With PBEsol, we obtain for In4Cs4Po3Te [#8] a mean atomic volume of 43.0 Å³/atom.

Calculations on cubic CuLaO3 (at 8 GPa) with LDA yield a mean atomic volume of 10.6 Å³/atom. In experiments on CuLaO3 (P4/mmm) at ambient pressure, the volume is 11.59 Å³/atom (diffraction).

Calculations on Ni2PtFe3 [#65] with EAM (force field) yield a mean atomic volume of 11.5 Å³/atom.

With PBEsol, we obtain for Sn2NaAs2 [#166] (-0.75% [1-100] uniaxial strain) a mean atomic volume of 25.4 Å³/atom. In experiments on unstrained Sn2NaAs2 (R-3m), the volume is 25.55 Å³/atom (diffraction).

With rVV10, we obtain for Rn [Im-3m] a mean atomic volume of 59.8 Å³/atom.

Calculations on L12 Co3Ti [#221] (+3% biaxial strain parallel to (110)) with MEAM (force field) yield a mean atomic volume of 12.2 Å³/atom. When unstrained Co3Ti (Pm-3m) is measured, the volume is 11.80 Å³/atom (diffraction).

Calculations on TiPt3Au2 [Cmmm] with r2SCAN+SOC yield a mean atomic volume of 15.8 Å³/atom.

With vdW-DF3-opt2, we obtain for gray As [R-3m] (-1% uniaxial strain along [1-100]) a mean atomic volume of 22.1 Å³/atom. In experiments on unstrained As (R-3m), the volume is 21.30 Å³/atom (4 K, diffraction).

With PBEsol, we obtain for Ti4SrBa5O14 [#38] a mean atomic volume of 13.8 Å³/atom.

Calculations on CaWO3 [P21/c] with PBEsol yield a mean atomic volume of 12.5 Å³/atom.

Calculations on CaGe2O5 [#2] (+1% biaxial strain parallel to (010)) with rigid-ion Morse (force field) yield a mean atomic volume of 12.0 Å³/atom. When unstrained CaGe2O5 (P-1) is measured, the volume is 11.35 Å³/atom (diffraction).

With PET-OMAD-S (machine-learned potential), we obtain for NiCaO3 [#186] a mean atomic volume of 11.1 Å³/atom.

Calculations on Co6MoTi [#187] (-3% biaxial strain parallel to (0001)) with EAM (force field) yield a mean atomic volume of 11.9 Å³/atom.

With PBEsol, we obtain for K2HfPoO6 [Fm-3m] a mean atomic volume of 13.7 Å³/atom.

Calculations on EuCo4Sb3 [P4/mmm] with PBEsol yield a mean atomic volume of 17.7 Å³/atom.

Calculations on Hf3TiO8 [Pmmm] with r2SCAN yield a mean atomic volume of 10.3 Å³/atom.

With HSE06, we obtain for BiSn2Au6Ni3 [#156] a mean atomic volume of 18.3 Å³/atom.

With PBEsol, we obtain for YNbSe4 [C2/c] a mean atomic volume of 23.9 Å³/atom.

Calculations on HgPb3Te4 [#123] with GFN1-xTB (tight binding) yield a mean atomic volume of 29.6 Å³/atom.

With PBEsol, we obtain for GaHg2CuSe4 [#40] a mean atomic volume of 25.0 Å³/atom.

With HSE06, we obtain for Hf2CN4 [P-3m1] a mean atomic volume of 12.3 Å³/atom.

With PET-OMat-S (machine-learned potential), we obtain for NpAsS [#129] a mean atomic volume of 20.1 Å³/atom.

With PET-OMat-S (machine-learned potential), we obtain for MgPb2ZnTe4 [I-4] a mean atomic volume of 39.6 Å³/atom.

Calculations on magnesium telluride [#166] with HSE06+D3(BJ) yield a mean atomic volume of 30.5 Å³/atom. In experiments on MgTe (P63mc), the volume is 33.00 Å³/atom (diffraction).